| crystal | symmetry | case | experimental value | functional | remark | result |
|---|---|---|---|---|---|---|
| Sb | - | ultrathin sheet | - | PET-OMat-S (machine-learned potential) | - | mean in-plane Young's modulus of the sheet 27.65 N/m |
| tetragonal HfZrCN | P4/mmm | - | - | PET-OMAD-S (machine-learned potential) | - | lowest optical phonon at the zone centre (negative if imaginary) 179.7 cm⁻¹ |
| GeSSe | - | sheet, +1.6% biaxial strain in its plane | - | r²SCAN | doubtful | electron affinity 5.66 eV |
| tetragonal LaIrSi3 | I4mm | - | volume 18.04 Å³/atom (diffraction) | GGA-PBE | - | volume 18.3 Å³ per atom |
| rhombohedral BiIn2GaO6 | R3 | - | - | vdW-DF-cx | - | calculated smallest direct gap 2.344 eV |
| rhombohedral Sn3PtS8 | R-3m | (0001)-plane biaxial strain: +0.8% | - | GGA-PBEsol | - | volume 22.8 Å³ per atom |
| MnCoPd3Ni3 | P-4m2 | -1.5% biaxial strain in the (100) plane | - | PET-OMat-S (machine-learned potential) | - | energy relative to the unstrained cell 3.295 meV/atom; mean in-plane stress, positive in tension -2.825 GPa |
| LiPdO6Cl | P312 | - | - | GGA-PBE | - | bulk modulus 72 GPa |
| monoclinic Zn3GeSSe2Te | Pm | - | - | optB86b-vdW | - | volume 23.7 Å³ per atom |
| rhombohedral Si3C | R3m | ε_[0001] = -3%, uniaxial | - | PBE+D3(BJ) | - | lowest optical phonon at the zone centre (negative if imaginary) 143.7 cm⁻¹ |
| orthorhombic Na9Ga4 | Cmcm | (001)-plane biaxial strain: -4.5% | - | r²SCAN | doubtful | energy relative to the unstrained cell 17.12 meV/atom |
| Ca4HfN4 | P-1 | +1% biaxial strain in the (100) plane | - | PBE0@PBE | - | calculated band gap 2.86 eV |
| 4H-ZnS | - | (0001)-plane biaxial strain: +0.75% | unstrained ZnS (hexagonal (C6v)): electron mass 0.28 m_e (single crystal) | PBEsol+U | - | electron effective mass 0.17 electron masses |
| hexagonal ZnTe | P63mc | ε_[11-20] = +1.5%, uniaxial | unstrained ZnTe (F-43m): volume 28.22 Å³/atom (diffraction) | GGA-PBEsol | - | volume 27.9 Å³ per atom |
| orthorhombic WMoS6 | Amm2 | - | - | rVV10 | - | volume 22.9 Å³ per atom |
| SnReS4 | P2/m | on the lattice of SnReSe4 | - | rev-vdW-DF2 | - | magnetic moment 0.15 μB per atom |
| orthorhombic LaZn2Pt3 | Cmmm | ε_[010] = +1.6%, uniaxial | - | revPBE | doubtful: the k-mesh, or the interpolation on it, may be too coarse | density of states within about 0.2 eV of the Fermi level 0.520 states/eV per atom |
| tetragonal NiRu2Zn | P4/mmm | - | - | MACE-MPA-0 (machine-learned potential) | without LO-TO splitting | highest zone-center phonon 207 cm⁻¹ |
| monoclinic CrNiBAs | Pm | at 6 GPa | - | GGA-PBEsol | - | volume 10.9 Å³ per atom |
| tetragonal Ba2InTaO6 | P4/mmm | - | - | GGA-PBE | doubtful: it includes the strain energy of another functional's geometry | formation energy -2.59 eV per atom |
| monoclinic Ag2VCrO4 | P2/c | - | - | PBE+U | - | volume 12.8 Å³ per atom |
| orthorhombic NaVSiO4 | Cmcm | - | - | PBE+U | - | magnetic moment 0.00 μB per atom |
| trigonal SbBN2 | P-3m1 | ε_[0001] = +3%, uniaxial | - | rev-vdW-DF2 | - | calculated band gap 1.53 eV |
| monoclinic Zn4Se3Te | Cm | - | - | PBEsol+D3(BJ) | - | calculated smallest direct gap 0.850 eV |